First-principles data

[LDA] NiAs-type SnCu (space group P63/mmc): average DOS within approximately ±0.2 eV of the Fermi level = 0.321 states/eV per atom, average electron speed at the Fermi level = 11.19 10⁵ m/s
[PBEsol] TaNbC2 (space group P4/mmm): cell parameter a = 3.144 angstrom, c-axis length = 4.445 angstrom, density = 11.26 g cm⁻³, average nearest-neighbour interatomic distance = 2.222 angstrom
[PET-OMAD-S (machine-learned potential)] Na2O (space group Fm-3m): isotropic average of the lattice thermal conductivity tensor at 300 K = 6.631 W/m·K, orientation-averaged phonon thermal conductivity at 300 K for isotopically pure material = 6.632 W/m·K
[LDA] rock-salt CsF (space group Fm-3m): average volume per atom = 24 Å3/atom; vs experiment: volume 27.11 Å³/atom (diffraction)
[PET-OMAD-S (machine-learned potential)] B₈PN₇ (space group #156): average volume per atom = 7 Å3/atom
[PBE0@PBE] rutile SnO2 (space group P42/mnm), at 6 GPa: calculated minimum direct energy gap = 3.781 eV; vs experiment: SnO2 (P42/mnm): band gap 3.5 eV (n-type electrode)
[WC] Ga₃P₂Sb (space group #119), on the lattice of Ga3P2As: calculated VBM–CBM gap = 0.5 eV; vs experiment: Ga3P2Sb (alloy, F-43m): band gap 1.7 eV (film, spectroscopic ellipsometry)
[PBEsol] rock salt yttrium monosulfide: cell parameter a = 5.456 angstrom, density = 4.947 g cm⁻³, average nearest-neighbour interatomic distance = 2.728 angstrom, average distance between S and its 6 nearest neighbours = 2.728 angstrom; vs experiment: a = 5.466 Å (NaCl type), density 4.95 g/cm³
[r²SCAN] zirconium disilicide (space group #63): average DOS within approximately ±0.2 eV of the Fermi level = 0.205 states/eV per atom
[GLLB-SC] NaCl-type rubidium iodide, at 2 GPa: electron band mass = 0.34 m_0; vs experiment: RbI (Fm-3m) at ambient pressure: electron mass 0.365 mₑ (the bare band mass, the polaron's being 0.72)
[HSE06@PBE] B1 sodium fluoride: calculated VBM–CBM gap = 8.4 eV; vs experiment: band gap 11.9 eV
[LDA] tantalum phosphide (space group #187): formation enthalpy = -1.0 eV atom⁻¹
[PBEsol] NbHfC₂ (space group #123): lowest ω_opt(Γ) (< 0 if imaginary) = 192.8 cm⁻¹, phonon contribution to the basal-plane electrical resistivity at 300 K = 21.28 μΩ·cm, phonon contribution to the c-axis resistivity at 300 K = 14.78 μΩ·cm, λ_ep = 0.607, electron mean free path at 300 K = 5.965 nm
[PW91] wurtzite beryllium oxide (space group #186), at 6 GPa: calculated minimum direct energy gap = 7.949 eV; vs experiment: BeO (wurtzite, P63mc) at ambient pressure: band gap 10.5 eV (approximate value)
[HSE06@PBE] LaBa₂SbO₆ (space group #148): calculated VBM–CBM gap = 6.0 eV
[PBEsol] LaNi2Si2 (space group I4/mmm): average volume per atom = 16 Å3/atom
[TASK] zinc blende ZnSe, +2% biaxial strain in the (001) plane, other dimensions held: calculated VBM–CBM gap = 2.7 eV; vs experiment: unstrained ZnSe (F-43m): band gap 2.7 eV (bulk)
[LDA] ZB gallium arsenide: calculated minimum direct energy gap = 0.510 eV; vs experiment: band gap 1.4 eV (300 K)
[optB88-vdW] hcp rhenium, at 2.5 GPa: average volume per atom = 15 Å3/atom; vs experiment: Re (P63/mmc) at ambient pressure: volume 14.71 Å³/atom (diffraction)
[PBEsol] face-centered cubic gold, -2% biaxial strain in the (001) plane: average DOS within approximately ±0.2 eV of the Fermi level = 0.283 states/eV per atom, average electron speed at the Fermi level = 13.44 10⁵ m/s, direction-averaged Drude plasma frequency = 8.973 eV, ab-plane unscreened plasma frequency = 8.971 eV, unscreened plasma frequency along c = 8.977 eV, directionally averaged resistivity–mean free path product = 8.331 10⁻¹⁶ Ω m²; vs experiment: unstrained Au (Fm-3m): plasma energy 9.1 eV (Drude plasma energy), plasma energy 9 eV (approximate, Drude plasma energy), plasma energy 8.45 eV (Drude fit to optical data)
[PBEsol] beryllium (space group #194), -2.4% uniaxial strain along [0001]: c-axis resistivity–mean free path product = 21.91 10⁻¹⁶ Ω m², uniaxial stress (+ tensile, − compressive) = -9.387 GPa
[optB86b-vdW] hafnon (hafnium silicate): calculated VBM–CBM gap = 5.4 eV; vs experiment: HfSiO4 (amorphous): band gap 6.0 eV
[PBE] InPdAu₂ (space group #156): average DOS within approximately ±0.2 eV of the Fermi level = 0.360 states/eV per atom
[PBEsol] TiTaGe2 (space group P4mm): average volume per atom = 16 Å3/atom